BaSrCa2Pt (P2/m); PBEsol; density of states within about 0.4 eV of the Fermi level: 0.820 states/eV per atom
ordered In0.25Ga0.75N (P-4m2, no. 115); r2SCAN; calculated widest gap near the Fermi level: 1.241 eV; calculated gap between filled and empty levels: 1.241 eV [observed: In0.25Ga0.75N (alloy, wurtzite, P63mc): band gap 2.71 eV (film, spectroscopic ellipsometry)]
AsRhS(001) surface (P213, no. 198), d_slab = 8.6 Å; PET-OMat-S (machine-learned potential); surface energy: 1.00 J/m²
Fe3Pt2, (001) film, roughly 9 Å in thickness, corresponding to a {100} face of the cubic parent; r2SCAN; work function: 4.58 eV
Gd2Co2B3C (P1); HSE06; net magnetic moment: 2.06 μB per atom
Ni2VZn(110) surface (P4/mmm, no. 123), d_slab = 3.6 Å; mBEEF; work function: 4.50 eV
AuSn, (110) film, ~15 Å thick; sX-LDA; work function: 4.42 eV
CuKS (P63/mmc, no. 194), point defect Ba(K), sublattice concentration 1/8; r2SCAN (remark: doubtful: the moment doesn't fit the electron count, so bands are partly filled on this k-mesh); calculated widest gap near the Fermi level: 0.833 eV; calculated gap between filled and empty levels: 0.000 eV
NaHgSe (C2/m); r2SCAN; lattice constant a: 7.330 Å; lattice constant b: 5.391 Å; lattice constant c: 8.705 Å
3R-cuprous aluminate, point defect Br(O), sublattice concentration 1/14; HSE06; calculated widest gap near the Fermi level: 1.808 eV; calculated gap between filled and empty levels: 0.000 eV
ReSe4Zr (C2/m, no. 12); rVV10; lowest optical phonon at the zone centre (negative if imaginary): -47.67 cm⁻¹
cubic yttria (Ia-3, no. 206), point defect W(Y) (site 2 of 2), sublattice concentration 1/16; HSE06; calculated widest gap near the Fermi level: 3.316 eV; calculated gap between filled and empty levels: 1.940 eV; net spin moment of the cell: 3 μB [observed: undoped Y2O3 (cubic, Ia-3): band gap 5.6 eV]
Ag2AsS4Tl(010) surface (I222, no. 23), d_slab = 13.6 Å; HSE06 (remark: doubtful); surface energy: 0.13 J/m²
B4CrMo4Ni3 (Aem2, no. 39); r2SCAN; density: 8.622 g/cm³; mean distance to the nearest neighbour: 2.145 Å; lattice constant a: 8.946 Å; lattice constant b: 7.520 Å; lattice constant c: 7.501 Å; mean distance from Cr to its 4 nearest neighbours: 2.212 Å
Cl2IV (Cmcm, no. 63); LDA; net magnetic moment: 0.38 μB per atom
Al9MoTiW (Fmm2, no. 42), point defect V(Al)⁰ (next to 8 Al, 2 Mo and 2 Ti), 36-atom supercell, referenced to the pure elements; HSE06 (remark: doubtful: it includes the strain energy of another functional's geometry); formation energy: 1.29 eV